Calculated properties

SnPbSSe, nanosheet, +0.75% biaxial strain in its plane by revPBE -> calculated minimum direct energy gap 1.435 eV
Si₃N₄ (silicon nitride) (#176), at 15 GPa, started as P63/m by HSE06@PBE -> calculated minimum direct energy gap 6.258 eV [experimental value: Si3N4 (cubic spinel, Fd-3m) at ambient pressure: band gap 4.8 eV (powder, soft X-ray absorption and emission spectroscopy)]
ScCu₂InO₄ (#164) by PBEsol -> ΔH_f -1.78 eV atom⁻¹
TiAs (titanium arsenide) (#225) by MACE-MPA-0 (machine-learned potential) -> polycrystalline longitudinal sound velocity 5.878 km/s, polycrystalline shear wave velocity 3.450 km/s, elastic Debye temperature θ_D 443.4 K